Simulation summary

At the GGA-PBE level, bismuth antimonide(11-20) (R3m) (13.3 Å film) shows a computed smallest direct gap of 0.285 eV.

According to r²SCAN, MgSnAs₂(11-20) (R3m) (4.3 Å film) has a computed smallest direct gap of 1.608 eV.

At the PBE0@PBE level, the (100) surface of tetragonal YOCl (P4/nmm) (7.8 Å film) shows a computed smallest direct gap of 6.866 eV.

According to r²SCAN+rVV10, a free-standing 2D crystal of boric oxide (R-3c) (4 layers) has a computed smallest direct gap of 5.991 eV.

At the r²SCAN level, SnSSe(110) (I4₁md) (7.9 Å film) shows a computed smallest direct gap of 1.004 eV.

At the PBE0@PBE level, W2S3Se (C2/m) shows a computed smallest direct gap of 2.646 eV.

According to GGA-PBEsol, the (101) surface of TeO2 (P43212) (8.1 Å film) has a computed smallest direct gap of 2.288 eV. Experimentally, bulk TeO2 (alpha-TeO2 (paratellurite), P41212) has a smallest direct gap of 3.79 eV (powder, diffuse reflectance spectroscopy).

At the HSE06@PBE level, Mg₅Zn₂O₇(100) (C2/m) (9.4 Å film) shows a computed smallest direct gap of 4.480 eV.

At the RPBE level, a free-standing 2D crystal of MoSTe (R3m) (1 layer) shows a computed smallest direct gap of 1.527 eV.

At the HSE level, zinc-blende mercury(II) telluride(110) (11.8 Å film) shows a computed smallest direct gap of 0.895 eV. In the lab, bulk HgTe (zincblende, F-43m) shows a band gap of 0.0 eV (298 K, zero-gap, direct).

At the r²SCAN+D3(BJ) level, BaBiO₂Cl(100) (Cmcm) (11.6 Å film) shows a computed smallest direct gap of 2.294 eV. In the lab, bulk BaBiO2Cl (Cmcm) shows a band gap of 3.71 eV (powder, UV-vis diffuse reflectance).

At the GGA-PBEsol level, rock-salt strontium monoxide(110) (5.4 Å film) shows a computed smallest direct gap of 1.081 eV. In the lab, bulk SrO (NaCl structure, Fm-3m) shows a smallest direct gap of 5.79 eV (2 K, at X).